Calculated properties

- KNbO3 (P4mm): HSE06 volume 12.9 Å³ per atom [experiment: volume 12.98 Å³/atom (diffraction)]